First-principles data

manganese(II) selenide (space group Fm-3m, No. 225); DFT (PBEsol) (remark: not the ground state); volume 17.9 Å³ per atom [lab value: volume 20.66 Å³/atom (diffraction)]
Bi2ScAlO6 (space group P4/mmm, No. 123); DFT (PBEsol); volume 11.8 Å³ per atom